PBEsol gives tetragonal CoFeGa (space group I4mm) a lattice parameter a of 2.840 Å and a cell length c of 8.579 Å. LDA predicts that the point defect Ru(Te) in β-tellurium(VI) oxide (on 1 of 8 sublattice sites) has a M_tot per cell of 2 μB and a maximum atom-resolved spin moment of 1.065 μB. HSE06 predicts that orthorhombic CoHfSi2(0 0 1) (space group Cmcm) (3.9 Å thick film) has a computed band gap of 0.0 eV. r2SCAN gives Co substituting for In in In2S3 (space group R-3c) (1 in 12) a lattice parameter a of 6.530 Å, a cell length c of 17.51 Å, a mean distance between the dopant and its 6 nearest neighbours of 2.355 Å and a relative change in mean atomic volume of -3.338 %. MACE-MPA-0 (machine-learned potential) predicts that the neutral point defect V(Hg) in orthorhombic CdHgSTe (space group I212121) (32-atom supercell, elemental reference states) has a formation energy E_f of 1.0 eV. LDA predicts that monoclinic MoV6(1 0 0) (space group C2/m) (17.8 Å thick film) has a DOS within ~0.2 eV of EF of 1.471 states/eV per atom. PBEsol predicts that orthorhombic ordered MgTe0.75S0.25 (space group Amm2) has a hole effective mass mh* harmonically averaged over directions of 0.495 m0 and a maximum zone-centre phonon frequency ω_max of the modelled cell of 317.4 cm-1. PBEsol predicts that the neutral point defect V(La) (site 1 of 2) in tetragonal CaIn12La3 (space group P4/mmm) (32-atom supercell, elemental reference states) has a formation energy E_f of 3.0 eV. WC gives trigonal CoPd(10-10) (space group P-3m1) (6.8 Å thick film) (remark: doubtful: it includes the strain energy of another functional's geometry) a surface energy per unit area of 2.2 J/m². HSE06 predicts that a (101)-oriented film of Sb3Ti5 (ca. 7 Å thick, outermost titanium exchanged for niobium) has a DOS within ~0.2 eV of EF of 0.463 states/eV per atom. HSE06 predicts that ZnCd2Hg4STe6 (space group Cm) has an average volume per atom of 33 Å³ per atom. PBEsol+D3(BJ) predicts that rhombohedral SSe3TeZn5(11-20) (space group R3m) (8.0 Å thick film) has a conduction band minimum below the vacuum level of 3.6 eV. r2SCAN gives the (100) surface of K2CuNbS4 (space group Fddd) (6.9 Å film) a WF of 3.8 eV. r2SCAN predicts that tetragonal CaGeNi (space group P4/nmm) has a DOS within ~0.2 eV of EF of 0.690 states/eV per atom. OFR2 gives a 2D form of Mo2NbSe4Te2 a DOS within ~0.4 eV of EF of 0.496 states/eV per atom. PBEsol gives tetragonal Au2Lu2Sn (space group P42/mnm) a single-crystal elastic constant C33 of 154.6 GPa, a single-crystal elastic constant C44 of 56.73 GPa, a polycrystalline Poisson's ratio ν (Hill average) of 0.300, a speed of sound (longitudinal, polycrystalline) of 3.475 km/s, an aggregate shear-wave velocity VS of 1.858 km/s and a θD from elastic constants of 222.2 K. HSE06 predicts that trigonal CdGa2HfO6 (space group P-3m1) has a computed band gap of 2.8 eV. r2SCAN predicts that Ge substituting for Si in Hf5Si3 (space group P63/mcm) (1 in 18) has a DOS within ~0.4 eV of EF of 0.449 states/eV per atom. PBEsol gives the neutral point defect V(N) in cubic C6Cs2FeMgN6 (space group Fm-3m) (periodic cell with 32 atoms) a M_tot per cell of 1 μB and a maximum atom-resolved spin moment of 0.436 μB. HSE06 gives Hf2Ni4ZnAl (space group P-3m1) a DOS within ~0.2 eV of EF of 0.515 states/eV per atom. SOGGA predicts that monoclinic Li4Nb4OS7 (space group Cm) (remark: doubtful: it includes the strain energy of another functional's geometry) has a mixing energy relative to LiNbO2 and LiNbS2 in the P63/mmc structure of 54.21 meV/atom. TASK predicts that the point defect Ca(Sn) in NiAs-type IrSn (space group P63/mmc) (x_Ca = 4.17%) has a DOS within ~0.4 eV of EF of 0.386 states/eV per atom. LDA predicts that monoclinic AuLiS2(1 0 0) (space group C2/m) (13.4 Å thick film) has a VBM depth below vacuum of 6.2 eV. revPBE0 predicts that InCdBr3 (space group Pnma) has a computed largest eigenvalue gap in the neighborhood of the Fermi level of 3.769 eV and a computed energy gap between occupied and unoccupied states of 3.769 eV. PBEsol predicts that the (010) surface of MgCd3SSe3 (space group Cm) (10.6 Å film) has a surface energy per unit area of 0.4 J/m². HSE06 predicts that Pt substituting for Bi in Ba2BiTaO6 (space group R-3) (1 in 4) has a computed largest eigenvalue gap in the neighborhood of the Fermi level of 0.626 eV, a computed energy gap between occupied and unoccupied states of 0.000 eV, a M_tot per cell of 1 μB and a maximum atom-resolved spin moment of 0.778 μB. When Ba2BiTaO6 (R-3) is measured, the band gap is 3.2 eV (film, 40 nm, optical absorption). r²SCAN+SOC predicts that the (10-10) surface of Ti3TaNb2Ru6 (space group P-3m1) (11.4 Å film) (remark: doubtful: it includes the strain energy of another functional's geometry) has a surface energy per unit area of 2.5 J/m². PBEsol gives the point defect Pt(Ag) in rhombohedral AISe (AgInSe2) (space group R-3m) (on 1 of 7 sublattice sites) a lattice parameter a of 3.951 Å, a cell length c of 19.19 Å, a mean distance between the dopant and its 6 nearest neighbours of 2.579 Å and a relative change in mean atomic volume of -0.227 %. SevenNet-0 (machine-learned potential) predicts that Zr substituting for Ta in TaCrGaC (space group P-6m2) (1 in 8) has an energy of substitution of -0.1 eV. GAM predicts that the (10-10) surface of Sr2Ni4GeSi (space group P-3m1) (10.5 Å film) (remark: doubtful: it includes the strain energy of another functional's geometry) has a surface energy per unit area of 1.2 J/m². vdW-DF-cx gives the neutral point defect V(La) (next to 16 Al) in tetragonal AgAl7La2 (space group P4mm) (40-atom supercell, elemental reference states) (remark: doubtful: it includes the strain energy of another functional's geometry) a formation energy E_f of 3.8 eV. r²SCAN+SOC gives the (100) surface of TiPSe (space group Immm) (10.0 Å film) a computed band gap of 0.0 eV.